Simulation summary

formula  space group  system  theory  remark  result  expt.
tetragonal Mg2VRh5B2  No. 127  vanadium-site tantalum, 1 out of 4  r2SCAN+rVV10  -  near-Fermi-level density of states (DOS, window half-width ≈ 0.4 eV) 0.324 states/eV per atom; spin polarisation in the vicinity of the Fermi level 31.93 %; net μ_spin per cell 2.274 Bohr magnetons; highest spin moment of any atom 1.013 Bohr magnetons  -
tetragonal In2PAs(110) slab  No. 123  13.9 Å thick  WC  doubtful: it includes the strain energy of another functional's geometry  γ_surf 0.5 J m-2  -
orthorhombic Rh5Sn(010) slab  No. 65  5.8 Å thick  r2SCAN+SOC  doubtful: it includes the strain energy of another functional's geometry  γ_surf 2.6 J m-2  -
two-layer pseudowollastonite (CaSiO3)  -  silicon-site zinc (site 2 of 2), 1 out of 6  r²SCAN  -  substitution energy E_sub 8.8 eV  -
orthorhombic LaCN2F(100) slab  No. 63  7.7 Å thick  r²SCAN  -  computed Eg 3.6 eV  -
hexagonal BaAu3Ga2  No. 191  gold-site platinum, 1 out of 18  PBEsol  -  substitution energy E_sub -0.5 eV  -
monoclinic W11Mo5  No. 6  neutral vacant tungsten site (site 1 of 8), 32 atoms per supercell  r²SCAN  -  near-Fermi-level density of states (DOS, window half-width ≈ 0.4 eV) 0.474 states/eV per atom  -
rhombohedral Fe5Co2  No. 166  -  r²SCAN  doubtful: it includes the strain energy of another functional's geometry  enthalpy of formation -0.1 eV per atom  -
tetragonal Pd12GaSb3  No. 123  neutral palladium-on-antimony antisite (site 2 of 2), 32 atoms per supercell  r²SCAN  -  near-Fermi-level density of states (DOS, window half-width ≈ 0.4 eV) 0.540 states/eV per atom  -
Gd2O3  -  (0001) film, thickness ≈ 12 Å, Se substituted for the outermost O  HSEsol  -  computed Eg 1.7 eV  -
orthorhombic HfPdSi(001) slab  No. 62  11.3 Å thick  r²SCAN  -  average nearest-neighbour interatomic distance 2.558 angstrom; vertical distance between the film's topmost and bottommost nuclei 9.917 angstrom; minimum nearest-neighbour distance 2.444 angstrom  -
tetragonal CaBiO2I(100) slab  No. 107  8.0 Å thick  optB86b-vdW  -  computed Eg 2.2 eV  -
Cd2Zn4S3Te3  P3m1  In substituting for Cd (next to 3 S and 1 Te), 1 in 8  PBEsol  doubtful: the moment doesn't fit the electron count, so bands are partly filled on this k-mesh  net μ_spin per cell 0.556 Bohr magnetons; highest spin moment of any atom 0.085 Bohr magnetons  -
Sn5Ge7  P3  B substituting for Ge (next to 4 Sn), 1 in 21  HSE06  -  substitution energy E_sub 1.0 eV  -
monoclinic Sc2Y2As2BiSb  No. 6  -  r²SCAN  -  excess enthalpy over a mechanical mixture of R3m ScYAsSb and R3m ScYAsBi 1.140 meV per atom  -
K3In2Br5  I4/mmm  (110) surface, 13.0 Å film  HSE06  -  computed smallest direct gap 3.244 eV  -
Pb2VO4  I4/mmm  -  r²SCAN  -  near-Fermi-level density of states (DOS, window half-width ≈ 0.4 eV) 0.240 states/eV per atom; spin polarisation in the vicinity of the Fermi level 97.80 %; highest spin moment of any atom 0.918 Bohr magnetons  -
tetragonal SrScPd2Al  No. 119  neutral strontium interstitial, 25 atoms per supercell  HSE06  -  near-Fermi-level density of states (DOS, window half-width ≈ 0.4 eV) 0.546 states/eV per atom  -
paratellurite (TeO2)  -  -  HSE03  -  computed smallest direct gap 3.955 eV  smallest direct gap = 3.79 eV (alpha-TeO2 (paratellurite), powder, diffuse reflectance spectroscopy)
monoclinic Cd4Zn4Se7Te  No. 6  neutral vacant selenium site (site 5 of 7), relative to the pure elements, supercell of 32 atoms  PBEsol  -  formation energy 2.6 eV  -
Ca5MgGa2  Fmmm  neutral Ga vacancy, 32-atom cell, from the pure elements  LDA  doubtful: it includes the strain energy of another functional's geometry  formation energy 1.4 eV  -
monoclinic ZrSe2I2  No. 12  sheet, thickness of 2 layers  HSE06+D3  -  average nearest-neighbour interatomic distance 2.649 angstrom; thickness t measured between outermost atomic centres 11.46 angstrom; average layer-to-layer distance 7.202 angstrom  -
tetragonal Y5ScCu4  No. 123  neutral vacant copper site (site 1 of 2), relative to the pure elements, supercell of 40 atoms  BEEF-vdW  doubtful: it includes the strain energy of another functional's geometry  formation energy 1.3 eV  -
PuSb  Fm-3m  (001) surface, 12.3 Å film  mTASK  -  near-Fermi-level density of states (DOS, window half-width ≈ 0.2 eV) 1.600 states/eV per atom; spin polarisation in the vicinity of the Fermi level 91.87 %; highest spin moment of any atom 5.200 Bohr magnetons  -